Computed values

r²SCAN run on alpha-Mg3Sb2, Ge_Sb defect, substituted fraction x = 1/12 finished: a-axis lattice constant = 4.559 angstrom, c-axis lattice parameter = 7.175 angstrom, average distance from the impurity site to the 7 nearest atoms = 2.742 angstrom, volume change per atom = -1.307 %
GGA-PBE run on YInSc2AlGaN6 (C2, monoclinic) finished: volume per atom = 12 Å³/atom
GGA-PBEsol run on Fe2PtNi9 (P4/mmm, tetragonal) finished: a-axis lattice constant = 3.533 angstrom, c-axis lattice parameter = 10.54 angstrom
GGA-PBE run on IrCo2Pt3 (P-3m1) (remark: doubtful: it includes the strain energy of another functional's geometry) finished: formation energy = 0.0 eV per atom
GGA-PBEsol run on orthorhombic NiGe (Pnma, orthorhombic) finished: formation energy = -0.4 eV per atom
GGA-PBE run on NiAg2Al3 (P4/mmm) finished: lowest zone-centre optic mode frequency (negative when imaginary) = 58.11 cm-1
HSE06@PBE run on scrutinyite-type SnO2, (100) face, 4.8 Å slab finished: computed electronic band gap = 2.8 eV; vs measured: SnO2 (Pbcn): band gap 3.79 eV (film, (100) face, optical transmittance)
HSEsol run on NaYF4 (R-3m, rhombohedral) finished: computed direct band gap = 9.144 eV